Calculated properties

compound & space group & case & observed & functional & calculated energy gap [eV] \\
\hline
Al4AsP3 & P-43m & - & - & GGA-PBE & 1.31 \\
NaLi$_{7}$O$_{4}$ & Cm & ε$_{biax}$ = +1% in the (010) plane & - & GGA-PBEsol & 4.17 \\
Bi$_{2}$InSbTe$_{6}$ & - & nanosheet, ε$_{biax}$ = +1.5% in plane & - & PW91 & 0.41 \\
KNbO3 & Amm2 & - & - & PBE+D2 & 2.21 \\
Ga$_{2}$TeSe & R3m & ε$_{biax}$ = +1% in the (0001) plane & GaTe0.5Se0.5 (alloy, monoclinic, C2/m): band gap = 1.8 eV (nanostructure, photoluminescence) & DFT-LDA & 0.16 \\
AgH$_{4}$BiO$_{4}$ & P2/m & - & - & PBE0@PBE & 3.49 \\
Al2Se3 & R3 & - & Al2Se3 (α): band gap = 3.1 eV & GGA-PBE & 1.17 \\
ferroelectric LiTaO$_{3}$ & - & - & band gap = 4.7 eV & PBE0@PBE & 6.34 \\